First-principles data

compound; symmetry; system; theory; result; observed
K3BiNb2O9; P4mm; +2.4% biaxial strain in the (001) plane; rSCAN; near-Fermi-level density of states (DOS, window half-width ≈ 0.4 eV) 0.164 states/eV per atom; -
Ga2TeSe; P-6m2; -; PBE+D3(BJ); "a-axis lattice constant 3.937 angstrom; lattice parameter c 16.21 angstrom; density 5.279 g cm⁻³; mean distance to the closest neighbouring atom 2.511 angstrom; smallest first-neighbour distance of tellurium 2.638 angstrom; d_max from Te to its first coordination shell 2.638 angstrom"; -
NiAs-type MoN; P63/mmc; +1.5% uniaxial strain along [0001]; GGA-PBEsol; "a-axis lattice constant 2.815 angstrom; lattice parameter c 5.725 angstrom; density 9.293 g cm⁻³; mean distance to the closest neighbouring atom 2.166 angstrom; smallest first-neighbour distance of nitrogen 2.166 angstrom; d_max from N to its first coordination shell 2.166 angstrom"; unstrained MoN (phase not stated): density 9180 kg/m³, or 9.18 g/cm³
ordered Ti0.5Zr0.5Ge; Amm2; on the lattice of TiTaGe2; LDA; computed energy gap 0.00 eV; -
HfTi3O8; Immm; +0.75% biaxial strain in the (001) plane; GLLB-SC; computed minimum direct energy gap 4.133 eV; -
Ta2O5; I4/mmm; -; r2SCANh; computed energy gap 2.86 eV; Ta2O5 (phase not stated): band gap 3.9 eV
Na5CoSO2; P4/mmm; -1% biaxial strain in the (001) plane; MACE-MPA-0 (machine-learned potential); "strain energy per atom 0.860 meV per atom; mean biaxial stress (tension positive) -0.715 GPa"; -
SnCdO2; Pm; at 16 GPa; PBE+D3(BJ); average volume per atom 13.1 Å³ per atom; -
ordered HgS0.5Te0.5; R-3m; -; GGA-PBEsol; average volume per atom 23.7 Å³ per atom; -
ScPbPBr2; P-6m2; at 3 GPa; r2SCAN+rVV10; computed energy gap 0.98 eV; -
rutile-type ZnF2; -; -1.5% uniaxial strain along [001]; PBE+D3; average volume per atom 11.9 Å³ per atom; unstrained ZnF2 (P42/mnm): volume 11.56 Å³/atom (diffraction)
SnHg3S4; P4/mmm; -; r2SCAN+rVV10; computed energy gap 0.00 eV; -